r2SCAN+rVV10 run on S2I2O11 (space group Pna2_1) finished: calculated minimum direct band gap = 3.43 eV, calculated band-gap energy (incl. SOC) = 3.31 eV
r2SCAN+U run on orthorhombic BiCrO3 finished: dE_g/dP = 8.6 meV/GPa, calculated volumetric deformation potential of the energy gap = -1.63 eV, calculated direct band gap deformation potential ∂Eg,dir/∂ln V = 1.22 eV, logarithmic derivative of the magnetic moment with respect to volume = 0.25, bulk modulus B = 191 GPa
r2SCAN+rVV10 run on C7H10F6O4 (space group C2/c) finished: electron effective mass along a direction 3° from the reciprocal axis c* = 0.80 mₑ, electron m* (∥ b) = 1.9 mₑ, electron effective mass me* at 3° from a = 3.5 mₑ
r2SCAN run on Sr2Au4Ga3Sb (space group P-4m2) finished: calculated band-gap energy (incl. SOC) = 0.00 eV
r2SCAN run on NaY(SO4)2 (space group P21/m) finished: electron band mass = 2.80 mₑ
r2SCAN+SOC run on K2Hg(SeO3)2 (space group R-3m) finished: spin splitting ΔEVB = 0.00 meV, k-linear spin-splitting coefficient of the valence band = 0.00 eV Å, spin splitting of the conduction band = 0.00 meV, linear spin-splitting coefficient of the conduction band = 0.00 eV Å
r2SCAN+rVV10 run on Ba3ZnIn (space group Cmcm) finished: interband contribution to ε2 at 0.5 eV = 54, interband contribution to ε2 at 0.75 eV = 40, interband contribution to ε2 at 1 eV = 32, interband contribution to ε2 at 1.25 eV = 21, interband contribution to ε2 at 1.5 eV = 16, interband contribution to ε2 at 2 eV = 12
r2SCAN run on NaDySiO4 (space group Pnma) finished: electron band mass = 0.52 mₑ
r2SCAN run on Pt8Cu2Sn (space group C2/m) finished: calculated bandgap = 0.00 eV
r2SCAN run on Zr2Ni2Zn (space group Immm) finished: interband contribution to ε2 at 3 eV = 15, interband contribution to ε2 at 5 eV = 6.6
r2SCAN+rVV10 run on Rb2PbHfTe4 (space group P2/m) finished: energy offset between the first and second valence bands = 0.21 eV
r2SCAN run on LaYO2 (space group R-3m) finished: formation energy = -3.07 eV/atom
r2SCAN run on Zr3Rh2AuZn3 (space group P-62m) finished: EFG tensor eigenvalue Vzz for Zn = 2.90 ×10²¹ V/m², Zn quadrupolar asymmetry parameter ηQ = 0.75, Zn NQCC (absolute value) = 8.54 MHz, highest ν_NQR(Zn) = 2.36 MHz
HSE06 run on K2TlVTe4 (space group I-42m) finished: calculated bandgap = 1.51 eV
r2SCAN run on RbK(OH)Cl (space group P2_1/m) finished: Cl NQCC (absolute value) = 1.03 MHz, highest ν_NQR(Cl) = 0.534 MHz
r2SCAN run on NdScSi (space group I4/mmm) finished: density of states at the Fermi level = 0.51 per eV per atom
r2SCAN run on NaInP2O7 (space group C2) finished: atomic volume = 12.0 A^3/atom; vs observed: NaInP2O7 (P21/c): volume 12.70 Å³/atom (293 K, diffraction)
r2SCAN run on FeNi6Rh (space group P4/mmm) finished: formation energy = -0.04 eV/atom
r2SCAN run on ScZr2Au (space group P4mm) finished: Sc-3d N(EF) per eV per Sc atom = 0.78, Zr-4d N(EF) per eV per Zr atom = 0.68, Au-5d N(EF) per eV per Au atom = 0.064
r2SCAN run on YIrSi3 (space group I4mm) finished: mean Bader atomic volume of yttrium = 14.9 Å3, mean Bader atomic volume of iridium = 26.8 Å3, mean Bader atomic volume of silicon = 14.5 Å3
r2SCAN run on Sc6Zn2Ga (space group Immm) finished: 450 nm reflectance = 49 %, 550 nm reflectance = 54 %, 633 nm reflectance = 57 %, 650 nm reflectance = 58 %
r2SCAN+rVV10 run on AlOCl (space group Pca2_1) finished: NN Al–O separation = 1.78 angstrom, NN Al–Cl separation = 2.07 angstrom
r2SCAN shifted to the HSE06 gap run on KTl2AlF6 (space group Fm-3m) finished: n(0) = 1.67, electronic contribution to the dielectric constant = 2.80, index of refraction n for 589 nm light = 1.70, Abbe number (νd) = 39, direct absorption onset at α = 1 μm⁻¹ = 5.86 eV, calculated onset–gap separation (E_onset − E_gap) = 0.00 eV
r2SCAN run on ScTi2Zn3 (space group P4/mmm) finished: maximum local spin magnetic moment μ_spin within a sphere = 0.69 μ_B
r2SCAN run on Sc5Sn2Ge2 (space group Cmce) finished: formation energy = -0.83 eV/atom
r2SCAN run on SrZn2GaSi (space group Imm2) finished: calculated bandgap = 0.00 eV
r2SCAN run on Ca2YCu2 (space group P4/mbm) finished: modulus of elasticity in shear = 20.7 GPa, Young's modulus of elasticity = 53.7 GPa, Poisson ratio = 0.30, crystallographic density Dx = 3.93 g/cm3, bulk modulus B = 44.1 GPa, elastic anisotropy index Aᵁ = 0.33
r2SCAN shifted to the HSE06 gap run on PrNdS2F2 (space group P4mm) (remark: 4f levels left out) finished: calculated onset–gap separation (E_onset − E_gap) = 0.48 eV, direct absorption onset at α = 10 μm⁻¹ = 4.54 eV, direct optical absorption coefficient α at λ = 589 nm = 0.00 per μm, ideal solar cell efficiency for a 0.5 μm thick absorber with direct absorption only = 9.5 %
r2SCAN run on LaIrB (space group Cmce) finished: B NQCC (absolute value) = 1.89 MHz, highest ν_NQR(B) = 1.08 MHz
r2SCAN run on WNi9Ga2 (space group P4/mmm) finished: stiffness coefficient c11 = 316 GPa, stiffness coefficient c12 = 177 GPa, stiffness coefficient c13 = 181 GPa, stiffness coefficient c33 = 296 GPa, stiffness coefficient c44 = 139 GPa, stiffness coefficient c66 = 139 GPa
r2SCAN run on La2Rh4Ga3Sn (space group P-4m2) finished: number of electrons in occupied 5p states per Sn atom = 2.5, tin 5p band centre (filled states only, Fermi level at zero) = -3.31 eV
r2SCAN run on SrPdN (space group P4_2/mmc) finished: interband contribution to ε2 at 0.5 eV = 17, interband contribution to ε2 at 0.75 eV = 10, interband contribution to ε2 at 1 eV = 3.3, interband contribution to ε2 at 1.25 eV = 2.6, interband contribution to ε2 at 1.5 eV = 2.8, interband contribution to ε2 at 2 eV = 3.3